Task: estimate the DFT-PBE result for Mg3SSe2 in P3m1 (-1% uniaxial strain along [11-20]).
Answer: mean atomic volume 25.5 Å³/atom

Task: estimate the DFT (LDA) result for CrFeCoCd in F-43m.
Answer: mean atomic volume 13.0 Å³/atom

Q: What does DFT-PBEsol give for BaSrTi2O6 (BST50) in P4mm?
A: The mean atomic volume is 12.3 Å³/atom.

Q: What does SevenNet-0 (machine-learned potential) give for YTaO4 (yttrium tantalate) in P-4m2?
A: The mean atomic volume is 11.6 Å³/atom.
In experiments on YTaO4 (P2/c), the volume is 12.21 Å³/atom (diffraction).

Task: estimate the DFT (LDA) result for CuPt-ordered AsGa2Sb in R3m.
Answer: mean atomic volume 25.0 Å³/atom

Task: estimate the rev-vdW-DF2 result for Cl4FeNi in C2/m (uniaxial strain ∥ [010]: -1.6%).
Answer: mean atomic volume 19.9 Å³/atom

Task: estimate the DFT-PBE result for Hg2SSe in P-4m2 (ε_biax = -0.5% in the (001) plane).
Answer: mean atomic volume 28.8 Å³/atom

Task: estimate the PET-MAD-S 1.6 (machine-learned potential) result for cubic Laves phase Au2Na.
Answer: mean atomic volume 20.3 Å³/atom
Measurements on it find a volume of 20.16 Å³/atom (diffraction).